r²SCAN+D4 run on rhombohedral CTh2 (space group R-3m) finished: net magnetic moment = 0.05 μB per atom
r2SCAN meta-GGA run on trigonal Hf2N3Na (space group P-3m1) finished: density = 9.28 g/cm³, energy above competing phases = -146 meV/atom, cohesive energy = 6.36 eV/atom
r2SCAN meta-GGA run on cubic Ba3Ru4Sn13 (space group Pm-3n) finished: shear modulus = 34 GPa, Young's modulus = 89 GPa
r2SCAN meta-GGA run on Ca27PdC27Se8 (space group P-6m2), (20-21) surface (remark: may be polar) finished: surface energy = 0.87 J/m²
r2SCAN meta-GGA run on Ni11CuIn2AlTe2 (space group I4mm) finished: density = 8.66 g/cm³, energy above competing phases = 63 meV/atom, cohesive energy = 4.15 eV/atom, states at Fermi level = 0.51 per eV per atom
HSE06 hybrid DFT run on stannite Ag2CdGeSe4 finished: calculated least direct gap = 0.88 eV
r²SCAN, at 0 K, by one route run on orthorhombic Ba2MoO5 (space group Pna2_1) finished: spontaneous polarisation = 25.8 μC/cm²
r2SCAN meta-GGA run on Sc3HfN4 (space group R-3m) finished: volume = 11.4 Å³ per atom
optB86b-vdW run on trigonal AsMoTe2 (space group P-3m1) finished: formation energy = -0.18 eV per atom
r2SCAN meta-GGA run on orthorhombic Cs2Cu2S4Th(110) surface (space group Pnnm) finished: surface energy = 0.20 J/m²
r²SCAN+U run on triclinic Ca8CuFe8La8O48Ta7 (space group P1) finished: volume = 12.4 Å³ per atom
r²SCAN+rVV10 run on Ba5As3 (space group P63/mcm), (10-10) surface (remark: may be polar) finished: surface energy = 0.63 J/m²
HSE06+D3 run on rhombohedral AsBiCu4I4 (space group R3m) finished: net magnetic moment = 0.00 μB per atom
r²SCAN+U run on triclinic O6Si2V (space group P-1) finished: bulk modulus = 122 GPa
r2SCAN meta-GGA run on Hf2BBi2 (space group R-3m) finished: formation energy = -0.46 eV per atom
r2SCAN meta-GGA run on rhombohedral CsErS2 (space group R-3m) finished: shear modulus = 29 GPa, Young's modulus = 72 GPa
HSE06 hybrid DFT run on rhombohedral InS3Si (space group R-3) finished: calculated band gap = 2.21 eV
r2SCAN meta-GGA run on hexagonal MgNa2Si (space group P6_3/mmc) finished: volume = 23.4 Å³ per atom
r2SCAN meta-GGA run on orthorhombic Ni5O19Sr10 (space group Immm) finished: volume = 13.0 Å³ per atom
r2SCAN meta-GGA run on tetragonal Mo2SbTi(001) surface (space group P4/nmm) (remark: on (001), next to Sb) finished: barrier to splitting gaseous H2O in r2SCAN = 1.79 eV, barrier to splitting adsorbed H2O in r2SCAN = 1.91 eV, transition-state energy for splitting H2O in r2SCAN = 1.79 eV, energy of H2O's fragments side by side in r2SCAN = 1.30 eV
r2SCAN meta-GGA run on Ti2TaV3C4 (space group R-3m) finished: bulk modulus = 242 GPa
r2SCAN meta-GGA run on trigonal Ag3Al4C2Ta4(0001) surface (space group P-3m1) finished: adsorption energy of whole H2O in r2SCAN = -0.29 eV
r²SCAN+rVV10 run on orthorhombic P2Zn (space group Pna2_1) finished: shear modulus = 47 GPa, Young's modulus = 119 GPa [experiment: P2Zn (P43212): shear modulus = 39.3 GPa (by ultrasound, on a single crystal)]
r2SCAN meta-GGA run on cubic GdHO (space group F-43m) finished: density = 7.49 g/cm³, energy above competing phases = -42 meV/atom, cohesive energy = 5.47 eV/atom
r2SCAN meta-GGA run on SrLaO2(O2) (space group Cm) finished: shear modulus = 27 GPa, Young's modulus = 71 GPa
r2SCAN meta-GGA run on orthorhombic BNb11Si11W (space group Amm2) finished: density = 7.08 g/cm³, energy above competing phases = 103 meV/atom, cohesive energy = 6.21 eV/atom, states at Fermi level = 0.49 per eV per atom
r²SCAN+rVV10 run on tetragonal Bi2ClO2Se (space group P4/nmm) finished: bulk modulus = 75 GPa
r²SCAN+rVV10 run on monoclinic La3S6Y (space group P2_1/m) finished: density = 4.82 g/cm³, energy above competing phases = 5 meV/atom, cohesive energy = 6.06 eV/atom
r²SCAN+rVV10 run on monoclinic BaHfO4Rb2(10-1) surface (space group P2/c) finished: semilocal ionisation energy = 3.62 eV, semilocal electron affinity = 0.06 eV
HSE06 hybrid DFT run on orthorhombic NbO4Rh (space group Pca2_1) finished: calculated band gap = 2.74 eV
r²SCAN+U run on triclinic AsCs8Mo3O16 (space group P1) finished: formation energy = -2.07 eV per atom
DFT (PBEsol) run on TiTaAl2 (space group I4/mmm) finished: formation energy = -0.33 eV per atom